Task: estimate the AM05 result for ordered KBa$_{1.5}$Sr$_{1.5}$ (R3m, No. 160).
Answer: V/N 55.7 A^3/atom

Q: What does PET-OMat-S (machine-learned potential) give for TiVO$_4$ (I-4m2, No. 119) (+1.5% biaxial strain in the (110) plane)?
A: The V/N is 11.8 A^3/atom.

Task: estimate the CHGNet 0.3.0+D3(BJ) (machine-learned potential) result for matlockite-type SrFBr (P4/nmm, No. 129).
Answer: V/N 21.9 A^3/atom

Q: What does DFT (PBE) give for Nb$_2$CoCuSn$_2$ (P3m1, No. 156) (+3% uniaxial strain along [1-100])?
A: The V/N is 17.5 A^3/atom.

Task: estimate the DFT (PBE) result for Ta$_2$NbW$_2$C$_5$ (R-3m, No. 166).
Answer: V/N 11.0 A^3/atom

Task: estimate the optB86b-vdW result for ZrTe (Fm-3m).
Answer: V/N 25.0 A^3/atom
As measured, ZrTe (P-6m2) has a volume of 23.68 Å³/atom (diffraction).

Task: estimate the r2SCAN meta-GGA result for HfSi$_2$ (Fm-3m, No. 225).
Answer: V/N 20.2 A^3/atom
Measurements on HfSi2 (Cmcm) find a volume of 16.23 Å³/atom (diffraction).

Task: estimate the BLYP result for RuPdNi$_2$Ge$_4$ (Pm, No. 6) (+1.5% biaxial strain in the (001) plane).
Answer: V/N 16.2 A^3/atom

Q: What does PET-OMat-S (machine-learned potential) give for TiNbCu$_4$ (Amm2, No. 38) (-1% biaxial strain in the (001) plane)?
A: The V/N is 13.6 A^3/atom.

Task: estimate the CHGNet 0.3.0 (machine-learned potential) result for ordered Hf$_{0.25}$Zr$_{0.25}$Ti$_{0.5}$GeSi (C222, No. 21) (+0.75% uniaxial strain along [010]).
Answer: V/N 16.6 A^3/atom

Q: What does DFT-LDA give for NiAgAl$_3$ (P3m1, No. 156) (+3.6% biaxial strain in the (0001) plane)?
A: The V/N is 15.8 A^3/atom.

Q: What does r2SCAN meta-GGA give for ordered Sc$_{0.5}$Ga$_{0.5}$N (P3m1, No. 156)?
A: The V/N is 13.0 A^3/atom.

Task: estimate the PET-OMat-S (machine-learned potential) result for PtNiGe (I-4m2, No. 119).
Answer: V/N 15.4 A^3/atom

Task: estimate the MACE-MPA-0 (machine-learned potential) result for HfGeO$_4$ (Cmmm, No. 65) (+0.75% uniaxial strain along [010]).
Answer: V/N 11.3 A^3/atom
In experiments on unstrained HfGeO4 (I41/a), the volume is 10.34 Å³/atom (diffraction).

Task: estimate the DFT (PBEsol) result for SiO$_2$ (Pccn, No. 56).
Answer: V/N 13.8 A^3/atom
As measured, SiO2 (P3121) has a volume of 12.58 Å³/atom (diffraction).

Q: What does PET-OMAD-S (machine-learned potential) give for Pb$_7$Bi$_4$Se$_{13}$ (C2/m, No. 12)?
A: The V/N is 28.6 A^3/atom.
When it is measured, the volume is 28.80 Å³/atom (300 K, diffraction).